- O1-CoO2 (P-3m1): vdW-DF-cx volume 9.2 Å³ per atom [measured: CoO2 (Cm): volume = 10.12 Å³/atom (diffraction)]
- Bi2RuFeO6 (R3), +1% biaxial strain in the (0001) plane: PBE (remark: doubtful) volume 12.9 Å³ per atom
- triclinic FeNiMn4O8 (P1): PBE+U net magnetic moment 0.71 μB per atom
- trigonal TaZrN2 (P3m1), 3 GPa: PBE lattice constant a 3.297 Å, lattice constant c 5.965 Å, density 8.878 g/cm³, mean distance to the nearest neighbour 2.034 Å, shortest distance from Ta to its first shell of neighbours 1.976 Å, longest distance from Ta to its first shell of neighbours 2.087 Å
- Cu2InAlO4 (P-3m1), -0.8% biaxial strain in the (0001) plane: PBE (remark: doubtful) hole mass (harmonic mean over directions) 3.336 m_e
- antifluorite Na2Se (Fm-3m), +2% uniaxial strain along [001]: GW (G0W0@PBE) computed band gap 3.41 eV
- tetragonal Pb2BiVO6 (P4/mmm), 6 GPa: HSE06 (remark: not the ground state) net magnetic moment 0.11 μB per atom
- RbSO2F (P21/m), +1% biaxial strain in the (001) plane: mBJ (remark: doubtful) mean electron effective mass 2.01 electron masses
- trigonal NbWS2Se2 (P3m1), (0001) plane strained biaxially by -1.6%: GFN1-xTB (tight binding) volume 16.8 Å³ per atom
- monoclinic Pb3ZrNb2O9 (Pm): SevenNet-l3i5 (machine-learned potential) lowest optical phonon at the zone centre (negative if imaginary) 11.75 cm⁻¹
- monoclinic Pb6SeS5 (C2/m), (010) plane strained biaxially by -1.5%: PBE (remark: doubtful) mean electron effective mass 0.15 electron masses
- tetragonal KLiTe (P4/nmm), (001) plane strained biaxially by -2%: SevenNet-l3i5 (machine-learned potential) lowest optical phonon at the zone centre (negative if imaginary) 58.66 cm⁻¹
- trigonal SiPI (P3m1): rev-vdW-DF2 formation energy -0.09 eV per atom
- orthorhombic Nb2CrN3 (Immm): WC (remark: doubtful: it includes the strain energy of another functional's geometry) formation energy -0.96 eV per atom
- AlN (P63/mmc), started as NiAs type: PET-OMAD-S+D3(BJ) (machine-learned potential) elastic Debye temperature 1143 K [measured: AlN (wurtzite, P63mc): Debye temperature = 1150 K]
- orthorhombic ordered Nb0.5Ta0.5Si0.5Ge0.5 (Pmmm): PBE density of states within about 0.2 eV of the Fermi level 0.477 states/eV per atom, mean Fermi velocity 7.108 10⁵ m/s
- orthorhombic ordered In0.5Al0.5As0.5Sb0.5 (Pmm2), at the lattice parameters of InAlPSb: PET-OMat-S (machine-learned potential) shear modulus (Hill average) 25.46 GPa, Young's modulus (Hill average) 67.31 GPa
- CuAu-ordered In0.5Ga0.5P: PBE computed smallest direct gap 0.995 eV [measured: In0.5Ga0.5P (alloy, F-43m): band gap = 1.9 eV (298 K, direct, random alloy (disordered Ga/In))]
- RuB2 (Pmmn), +2.4% biaxial strain in the (001) plane, other dimensions held: r2SCAN density of states within about 0.2 eV of the Fermi level 0.192 states/eV per atom, energy relative to the unstrained cell 20.95 meV/atom, mean in-plane stress, positive in tension 14.79 GPa
- Sc2BiSbSe4Te2, free-standing 2D crystal, biaxial in-plane strain ε = +1%: HSE06 computed smallest direct gap 1.936 eV
- trigonal SnPbSSe (P3m1): PBEsol lattice constant a 4.057 Å, lattice constant c 7.497 Å, density 6.791 g/cm³, mean distance to the nearest neighbour 2.848 Å
- monoclinic MgAu2SnSe4 (C2/m): PET-OMAD-S (machine-learned potential) volume 23.1 Å³ per atom
- orthorhombic ordered AlP0.25As0.75 (Pmm2), (001) plane strained biaxially by -1.6%: GFN1-xTB (tight binding) volume 21.2 Å³ per atom
- orthorhombic AlPTe4 (I222): r2SCAN+D3(BJ) formation energy -0.06 eV per atom